crystal, space group, theory, result, measured
cesium lithium cadmium telluride (CsLiCdTe₂), "I4̄m2, no. 119", DFT-HSE06, calculated minimum direct energy gap 2.42 eV, -
Zr3TiPt2, Fd-3m, DFT-r2SCAN, formation energy per atom -0.80 eV per atom, -
Ba₂OTe, "P3₁21, no. 152", DFT-HSE06, calculated minimum direct energy gap 3.18 eV; crystallographic density Dx 4.72 g cm⁻³; E_compound − E_competing phases 63 meV atom⁻¹, "Ba2OTe (P4/nmm): optical gap = 2.93 eV (for light polarised perpendicular to c, at an unstated temperature, by optical absorption, on a thin flake of a single crystal)"
intermetallic LiCaBi, "F4̄3m, no. 216", r2SCAN+rVV10, atomic volume 31.0 Å3/atom, -